{"formula": "LiLu2NbO6", "sg": "P21/c", "xc": "DFT-PBEsol", "computed band gap Eg [eV]": 3.54}
{"formula": "MgCdZn2S4", "sg": "#160", "case": "+0.75% biaxial strain in the (0001) plane", "xc": "PET-OMAD-S (machine-learned potential)", "mean atomic volume [Å3/atom]": 21.6}
{"formula": "Al6BAs7", "sg": "R3m", "case": "on the lattice of Al6BP7", "xc": "DFT-PBEsol", "electron effective mass m* [m_e]": 0.17}
{"formula": "B2 TaRu", "xc": "PET-OMAD-S (machine-learned potential)", "mean atomic volume [Å3/atom]": 15.5, "lab value": "volume = 16.19 Å³/atom (diffraction)"}
{"formula": "VTa2TiN4", "sg": "P3m1", "xc": "DFT (r2SCAN)", "formation energy per atom [eV atom⁻¹]": -1.32}
{"formula": "CmPt2", "sg": "#227", "case": "at 12 GPa", "xc": "DFT (r2SCAN)", "remark": "without LO-TO splitting", "top zone-centre optical mode [cm^-1]": 252}
{"formula": "Mn4GaIn", "sg": "#65", "xc": "DFT-PBEsol", "mean density of states in a window of roughly ±0.2 eV centred on EF [states/eV per atom]": 1.035}
{"formula": "CrFe4Rh", "sg": "#216", "case": "+1.5% biaxial strain in the (001) plane", "xc": "DFT (r2SCAN)", "magnetization M [Bohr magnetons per atom]": 2.55}
{"formula": "ScHfIn4", "sg": "#216", "xc": "PET-OMAD-S (machine-learned potential)", "mean atomic volume [Å3/atom]": 22.0}
{"formula": "CuMnO2", "sg": "#2", "case": "-1% uniaxial strain along [100]", "xc": "PBEsol+DMFT", "computed band gap Eg [eV]": 1.60}
{"formula": "Sc2BiS", "sg": "#166", "xc": "MACE-MPA-0 (machine-learned potential)", "formation energy per atom [eV atom⁻¹]": -1.22}
{"formula": "C3H3BrN2O3", "sg": "P21/m", "case": "+0.5% biaxial strain in the (001) plane", "xc": "rVV10", "computed band gap Eg [eV]": 2.89}
{"formula": "Mg3S2Se", "sg": "R3m", "xc": "DFT (r2SCAN)", "mean atomic volume [Å3/atom]": 23.8}
{"formula": "Co4PtNi4", "sg": "#139", "case": "+2.4% uniaxial strain along [100]", "xc": "DFT-PBEsol", "magnetization M [Bohr magnetons per atom]": 1.06}
{"formula": "Ti2NbCu6Al3", "sg": "#123", "case": "-1% biaxial strain in the (001) plane", "xc": "hybrid DFT (HSE06)", "mean atomic volume [Å3/atom]": 13.8}
{"formula": "W2MoSe6", "sg": "#187", "case": "+0.75% biaxial strain in the (0001) plane", "xc": "GFN1-xTB (tight binding)", "remark": "doubtful: it relaxed to a cell whose proportions differ from the given one's by over 8%", "directional harmonic mean hole mass ⟨1/mh*⟩⁻¹ [m_e]": 0.732, "strain-induced change in total energy [meV atom⁻¹]": 1.233, "avg. in-plane stress (+ = tension) [GPa]": 1.323}
{"formula": "CaMg6La", "sg": "#187", "xc": "hybrid DFT (HSE06)", "remark": "doubtful: it includes the strain energy of another functional's geometry", "formation energy per atom [eV atom⁻¹]": -0.07}
{"formula": "Ce2Rh3Al", "sg": "R-3m", "xc": "DFT (r2SCAN)", "frequency of the lowest Γ-point optical mode (negative values denote imaginary frequencies) [cm^-1]": 74.56}
{"formula": "Ag5Cu2Au", "sg": "#1", "xc": "DFT-PBEsol", "computed band gap Eg [eV]": 0.00}
{"formula": "Hg4SSe2Te", "sg": "#99", "xc": "DFT (r2SCAN)", "mean atomic volume [Å3/atom]": 24.5}
{"formula": "manganese sulfide (MnS)", "sg": "#136", "xc": "hybrid DFT (HSE06)", "computed band gap Eg [eV]": 3.33}
{"formula": "Ni9Al2Si", "sg": "#123", "xc": "DFT (LDA)", "mean density of states in a window of roughly ±0.4 eV centred on EF [states/eV per atom]": 0.972}
{"formula": "CsMnVF6", "sg": "#149", "xc": "PBEsol+DMFT", "largest long-lived d-shell local moment in the paramagnetic state [μB]": 4.916, "largest equal-time local magnetic moment of any d shell [μB]": 4.924}
{"formula": "wolframite-type nickel molybdate", "sg": "#13", "case": "at 5 GPa", "xc": "hybrid DFT (HSE06)", "magnetization M [Bohr magnetons per atom]": 0.33}